DFT results

- potassium lutetium zinc germanide KLuZn2Ge2 in #164: r2SCAN meta-GGA volume 23.1 Å³/atom
- Lu5Na11C2P2 in #164: r2SCAN meta-GGA magnetic moment 0.00 μB/atom
- sodium yttrium cobalt oxide Na3Y2Co9O18 in #12: r2SCAN meta-GGA formation energy -1.82 eV/atom
- mercury cadmium sulfide HgCdS2 in #72: r2SCAN+rVV10 calculated band gap 2.25 eV
- NaLiPd in Pnma: r2SCAN meta-GGA formation energy -0.12 eV/atom
- potassium zinc oxide K4ZnO3 in #12: r2SCAN meta-GGA volume 20.6 Å³/atom
- GeIBr in #59: r2SCAN+D4 density 4.53 g/cm³
- C49 hafnium disilicide: r2SCAN meta-GGA phonon-limited resistivity at 300 K along the best direction in r2SCAN 12.11 μΩ cm, ratio of the highest to the lowest resistivity by direction in r2SCAN 3.06, phonon-limited resistivity at 77 K by Ziman's formula in r2SCAN 1.77 μΩ cm, rise of the phonon-limited resistivity with temperature at 300 K 0.402 % per K, Drude lifetime of the electrons at 300 K in r2SCAN 18.5 fs, plasma energy in r2SCAN 3.97 eV [experimental value: plasma energy 1.5 eV (Drude parameters from optical data collated by Nava et al.)]
- Ba-Mg-Hg compound BaMg7Hg2 in #123: DFT (PBEsol) density 4.91 g/cm³, states at Fermi level 0.38 per eV per atom
- Bi2Te2S in #160: HSE06+D3 calculated least direct gap 0.29 eV, density 7.83 g/cm³, energy above competing phases 34 meV/atom [experimental value: Bi2Te2S (R-3m): band gap 0.22 eV (polycrystal, from the Seebeck coefficient against temperature); Bi2Te2S (tetradymite, R-3m): density 7.3 g/cm³]
- Bi2HgTe4 in R-3m: HSE06 with spin-orbit coupling band gap by HSE06 with spin-orbit coupling 0.00 eV, inversion energy by HSE06 (negative if inverted) -0.15 eV
- ZrLi2TeO6 in #146: a calculation of effective masses (r2SCAN on HSE06's structure, without spin-orbit coupling) mean hole mass 3.59 mₑ, density-of-states mass of the electrons 1.66 mₑ, electron mass in the lightest direction 0.69 mₑ, electron mass in the heaviest direction 0.83 mₑ, electrons' distance to the next band at their edge 2.20 eV, density-of-states mass of the holes 12.32 mₑ
- TlCs2AsO3 in #160: r2SCAN meta-GGA electron effective mass 0.57 m_e
- ThO(CO3) in Amm2: r2SCAN+rVV10 magnetic moment 0.00 μB/atom
- K3LiCa4B4O12 in #146: r2SCAN meta-GGA density 2.49 g/cm³, energy above competing phases 55 meV/atom, cohesive energy 5.71 eV/atom
- potassium sodium copper arsenide K2NaCu3As2 in #166, temperature: 600, bands: hse06, doping: 20: r2SCAN's bands fitted to HSE06's (with spin-orbit coupling) band gap of the bands used, in HSE06 with spin-orbit coupling, negative for an overlap 1.74 eV
- titanium gold oxide Ti3AuO in #221: r2SCAN+rVV10 magnetic moment 0.38 μB/atom
- rubidium tantalate (RbTaO3) in #160: r2SCAN meta-GGA (remark: with a line 91% as strong at 137 cm⁻¹) strongest Raman line between 120 and 400 cm⁻¹ 230 cm⁻¹
- potassium gold telluride KAuTe in #63: r2SCAN+rVV10 volume 35.8 Å³/atom [experimental value: KAuTe (P63/mmc): volume 30.36 Å³/atom (diffraction)]
- MgNiIn2 in Cmcm: r2SCAN meta-GGA mean absorption of a small sphere in water from 700 to 1350 nm 5.5 μm² per μm³, mean absorption of a small sphere in water from 400 to 700 nm 11.6 μm² per μm³
- IrBa2SiC6 in #187: r2SCAN meta-GGA volume 16.1 Å³/atom
- behierite (tantalum borate), temperature: 300: Boltzmann equation in PET-MAD, on a structure that the potential relaxed and DFT didn't mean lattice thermal conductivity at 300 K by the Boltzmann equation in a learned potential 40.36 W/(m K), lattice thermal conductivity in its best direction at 300 K by the Boltzmann equation in a learned potential 46.06 W/(m K), lattice thermal conductivity in its worst direction at 300 K by the Boltzmann equation in a learned potential 37.5 W/(m K), ratio of the best direction's lattice thermal conductivity to the worst's at 300 K by the Boltzmann equation in a learned potential 1.23, mean lattice thermal conductivity with one isotope of each element at 300 K by the Boltzmann equation in a learned potential 40.51 W/(m K), mean width of the phonons, as a share of their frequency, at 300 K by the Boltzmann equation in a learned potential 0.7 %
- Zn2P3Cl in C2/c: r2SCAN+rVV10 formation energy -0.56 eV/atom
- ZrP in Fm-3m: r2SCAN meta-GGA formation energy -1.52 eV/atom